Simulation summary

HfGa2F8 (space group C2/m) / HSE / volume per atom 14.4 A^3/atom
pyrite-type PtN2 / DFT-LDA / volume per atom 9.0 A^3/atom
Sb3AsS3 (space group No. 166), under biaxial strain of -1.5% in the (0001) plane / rev-vdW-DF2 / volume per atom 24.7 A^3/atom
Hf3NbSe7Te (space group No. 156) / r²SCAN+rVV10 / volume per atom 25.1 A^3/atom
TiPt2S5Se (space group No. 8), +1.5% uniaxial strain parallel to [100] / rev-vdW-DF2 / volume per atom 19.4 A^3/atom
In6Al3GaP10 (indium aluminum gallium phosphide) (space group No. 6), under biaxial strain of -4.5% in the (100) plane / HSE / volume per atom 22.1 A^3/atom
Ta5Ru intermetallic (space group No. 65) / GGA-PBEsol / volume per atom 16.9 A^3/atom
Mg4In4Ge (space group Cm) / GGA-PBEsol / volume per atom 22.2 A^3/atom
bcc Cu, under an applied pressure of 2 GPa / rVV10 / volume per atom 12.0 A^3/atom [lab value: Cu (Fm-3m) at ambient pressure: volume = 11.49 Å³/atom (180 K, diffraction)]
CaAuAs (space group P-6m2) / r²SCAN / volume per atom 22.8 A^3/atom
Ba3Sr3Ir3Al2Ga (space group Cm) / HSEsol / volume per atom 34.1 A^3/atom
MgZrO3 (magnesium zirconium oxide) (space group No. 99) / DFT-LDA / volume per atom 13.5 A^3/atom
NbMoInC (space group P-3m1) / r²SCAN / volume per atom 15.2 A^3/atom
ScBiS3 (scandium bismuth sulfide) (space group No. 161), under biaxial strain of +2% in the (0001) plane / HSE / volume per atom 24.5 A^3/atom
C14H12Br4 (space group No. 2) / SevenNet-0+D3(BJ) (machine-learned potential) / volume per atom 12.0 A^3/atom [lab value: volume = 12.28 Å³/atom (100 K, diffraction)]
Ti4Al2CN (space group No. 162) / r²SCAN / volume per atom 13.5 A^3/atom
MnFe14Al intermetallic (space group No. 65), +1.5% uniaxial strain parallel to [001] / MACE-MPA-0 (machine-learned potential) / volume per atom 11.9 A^3/atom
Pb7SnS6Se2 (space group No. 10) / MACE-MPA-0 (machine-learned potential) / volume per atom 27.7 A^3/atom
Cs2MgPbP2 (cesium magnesium lead phosphide) (space group No. 115) / PET-OMat-S (machine-learned potential) / volume per atom 33.8 A^3/atom
Ta9Ir (space group C2/m) / SG4 / volume per atom 17.2 A^3/atom
Zr2TiPt4Si4 (space group Immm) / MACE-MPA-0 (machine-learned potential) / volume per atom 16.2 A^3/atom
Ba2CaNbS6 (barium calcium niobium sulfide) (space group No. 12) / GGA-PBEsol / volume per atom 24.7 A^3/atom
Cd4ZnHgSe5Te (space group No. 8), +1.5% uniaxial strain parallel to [001] / r²SCAN / volume per atom 29.0 A^3/atom
Bi2LaAlO6 (bismuth lanthanum aluminum oxide) (space group No. 123) / r²SCAN / volume per atom 14.4 A^3/atom